Simulation summary

compound, space group, system, lab value, method, magnetization M [μ_B/atom]
FeNi, "P6̄m2, hexagonal", under uniaxial strain of -0.8% in the [11̄00] direction, "unstrained FeNi (alloy, Fm-3m): saturation moment per atom = 1.64 μB (magnetic induction)", DFT-PBEsol, 1.6
CeNi₅, "P6/mmm, hexagonal", relaxed at 12 GPa from orthorhombic Cccm, -, DFT-r2SCAN, 0.2
CoNb, "Pm3̄m, cubic", under uniaxial strain of +1% in the [111] direction, -, DFT-PBEsol, 0.0
AgCoInPd₃, "P3m1, trigonal", -, -, SCAN, 0.4